- Bi$_{2}$ScO$_{4}$F (C2/m, #12): r²SCAN+D3(BJ)-ATM m$_{e}$* 0.43 m0
- Cs2RuO2Cl4 (I4/mmm): PBEsol average volume per atom 28.3 Å^3/atom
- NaBiW$_{2}$O$_{8}$ (I$\bar{4}$, #82): SCAN calculated smallest direct gap 3.869 eV; vs measured: NaBiW2O8 (alloy, I41/a): band gap 3.6 eV (10 K, optical transmission)
- In$_{3}$GaBi$_{4}$ (I$\bar{4}$2m, #121): PBEsol bulk modulus K 37 GPa